Computed values

compound  space group  system  theory  remark  result  measured
WO3  No. 113  shear strain of +3% between the [110] and [001] directions  HSE06@PBE  -  calculated band gap 2.8 eV  WO3 (P21/c): band gap = 2.8 eV (n-type)
TiAu2  No. 191  -  PBEsol  without LO-TO splitting  top optical phonon 179 cm-1  -
TiMo3S6Te2  No. 156  lattice fixed to that of ZrMo3S6Te2  r2SCAN+D3(BJ)  -  mean distance to the nearest neighbour 2.482 Å; mean distance from the Ti site to its 6 nearest neighbours 2.444 Å  -
ordered Mg0.2Cd0.8Te  No. 160  -  SevenNet-l3i5+D3(BJ) (machine-learned potential)  -  lowest optical phonon at the zone centre (negative if imaginary) 18.50 cm⁻¹  -
Ti  No. 227  -  PBEsol  -  volume 17 Å³/atom  Ti (P63/mmc): volume = 17.66 Å³/atom (diffraction)
SnGeSi4N8  No. 82  -  HSE06  -  bulk modulus 241 GPa  -
CaPtGe2  R-3m  -  r²SCAN  -  volume 20 Å³/atom  -
Be2CuGaTe4  No. 121  -  PBEsol  -  calculated band gap 0.8 eV  -